[PET-OMat-S (machine-learned potential)] Au2Ga [Fm-3m, No. 225]: volume = 19.5 Å³/atom; vs expt.: Au2Ga (Cmc21): volume 16.81 Å³/atom (diffraction)
[mBEEF] PdNi [Cmcm], no spin: density of states within about 0.4 eV of the Fermi level = 2.056 states/eV per atom
[DFT (PBEsol)] NiMn [P4/mmm, No. 123]: volume = 11.0 Å³/atom; vs expt.: volume 11.89 Å³/atom (diffraction)
[HSE12s] RbAlBiH [R3m, No. 160] (remark: doubtful): hole mass (harmonic mean over directions) = 0.158 m_e